Within HSE06, SnZnSe2 (Pmmn) is found to have a calculated smallest direct gap of 1.159 eV, a hole mass (harmonic mean over directions) of 0.138 m_e and a median energy of the optical transitions of 3.410 eV.
SrCuBiTe3 (P2_1/m) was studied in r2SCAN, where its energy of formation equals -0.76 eV/atom.
Within HSE06, Ta3Nb2 (I4/mmm) is found to have a calculated band gap of 0.00 eV.
LiCu2Rh3S6 (R-3) was studied in PBEsol, where its shear modulus (Hill average) equals 16.99 GPa, its Young's modulus (Hill average) equals 48.61 GPa, its highest zone-centre vibration of the computed cell equals 414.1 cm⁻¹, its Poisson's ratio (Hill average) equals 0.431, its longitudinal speed of sound in a polycrystal equals 4.840 km/s and its transverse speed of sound in a polycrystal equals 1.686 km/s.
Within PET-MAD-S 1.6 (machine-learned potential), InAlAsBi (P-4m2) is found to have a shear modulus (Hill average) of 24.51 GPa, a Young's modulus (Hill average) of 63.06 GPa, an elastic constant C11 of 83.89 GPa, an elastic constant C12 of 25.81 GPa, an elastic constant C13 of 38.43 GPa and an elastic constant C33 of 70.09 GPa.
CaPdRuSiGe (C222_1) was studied in HSE06, where its calculated band gap equals 0.00 eV.
Within PET-OMAD-S (machine-learned potential), SrMgS2 (P4/mmm) is found to have a shear modulus (Hill average) of 37.96 GPa, a Young's modulus (Hill average) of 94.09 GPa, an elastic constant C11 of 107.5 GPa, an elastic constant C12 of 49.18 GPa, an elastic constant C13 of 23.10 GPa and an elastic constant C33 of 135.5 GPa.
Within mBEEF, WPt2Ni2 (C2/m) is found to have a density of states within about 0.2 eV of the Fermi level of 0.697 states/eV per atom.
Within r2SCAN, MgLi2SnSe3Te (Cm) is found to have a mean distance from the Li site to its 4 nearest neighbours of 2.592 Å.
Within HSE06, CsCdSb (P6_3/mmc) is found to have an energy of formation of -0.47 eV/atom.
Al3PAs2 (Imm2) was studied in B3LYP, where its calculated smallest direct gap equals 2.959 eV.
AlGa2PAs2 (I-4m2) was studied in LDA, where its mean electron mass equals 0.08 m_e.
HfW3S6Te2 (P3m1) was studied in vdW-DF3-opt2, where its density of states within about 0.4 eV of the Fermi level equals 0.182 states/eV per atom.
Li4MgN2 (R-3m) was studied in r2SCAN (remark: doubtful), where its energy of formation equals -0.44 eV/atom.
Within SOGGA, ZrNi2Zn3 (P6/mmm) is found to have a resistivity times mean free path, ρλ (along c) of 8.015 10⁻¹⁶ Ω m².
Within rev-vdW-DF2, AuSnSb2 (Cmmm) (remark: without LO-TO splitting) is found to have a top optical phonon of 132 cm-1.
Sc4InN2S (P-6m2) was studied in HSE06, where its calculated band gap equals 0.00 eV.
HP-bismuth(III) oxide (+1.6% biaxial strain in the (0001) plane) was studied in PBEsol, where its static permittivity equals 44.0. When unstrained Bi2O3 (P21/c) is measured, the static permittivity is 18.2 (298 K, at 2 MHz).
Within rMS-RPBEl, Tl4SiGe3P4 (Cm) is found to have a volume of 26.1 Å³/atom.
In2Mg (C2/m) was studied in r2SCAN, where its lowest optical phonon at the zone centre (negative if imaginary) equals 54.44 cm⁻¹.
Within r2SCAN, Fr2Ag3Au3S4 (P-1) is found to have a volume of 31.5 Å³/atom.
Within PBEsol, aluminium phosphate (Cmmm) is found to have an energy of formation of -2.49 eV/atom. In experiments on AlPO4 (hexagonal, P3121), the formation enthalpy is -1734 kJ/mol (298.15 K).
Within r2SCAN, KAuS (Cmcm) is found to have a lowest optical phonon at the zone centre (negative if imaginary) of 42.46 cm⁻¹, a mean lattice thermal conductivity at 300 K of 1.092 W/(m K) and a mean lattice thermal conductivity at 300 K with a single isotope of each element of 1.096 W/(m K).
Within rSCAN, Cd3Pd (I4/mmm) is found to have a volume of 18.5 Å³/atom.
chalcopyrite CuAlS2 (I-42d) (+3% biaxial strain in the (110) plane) was studied in PET-OMAD-S (machine-learned potential), where its lowest optical phonon at the zone centre (negative if imaginary) equals 74.43 cm⁻¹.
Within Hartree-Fock, Cu2HgZrSe2Te2 (Fmm2) (-1% biaxial strain in the (100) plane) is found to have a volume of 32.4 Å³/atom.
MgLa2Y (P4mm) was studied in PBEsol, where its bulk modulus equals 33 GPa.
Within r2SCAN, HfNi2Ga (Immm) is found to have a volume of 13.7 Å³/atom. In experiments on HfNi2Ga (Fm-3m), the volume is 13.81 Å³/atom (diffraction).
Within r2SCAN, CaScTaAu2 (I-4m2) is found to have an energy of formation of -0.21 eV/atom.
Sr4Te3 (R-3m) was studied in PBEsol, where its energy of formation equals -1.45 eV/atom.
MgCd2ZnS4 (P-42m) (on the lattice of MgCd2ZnSe4) was studied in revM11, where its calculated band gap equals 6.95 eV.
Within r2SCAN+D3(BJ), Ca2PbBr6 (C2/m) (+1.2% biaxial strain in the (001) plane) is found to have a lowest optical phonon at the zone centre (negative if imaginary) of 13.71 cm⁻¹.